{"compound": "wurtzite-stannite Li2CdGeS4", "method": "mBJ", "calculated band gap in mBJ [eV]": 3.68, "measured": "optical gap = 3.1 eV (at an unstated temperature, by diffuse reflectance)"}
{"compound": "Cs2TlBiF6", "space_group": "Fm-3m", "method": "mBJ", "calculated band gap in mBJ [eV]": 3.91}
{"compound": "zinc tin nitride", "space_group": "Pm", "method": "mBJ", "calculated band gap in mBJ [eV]": 1.07}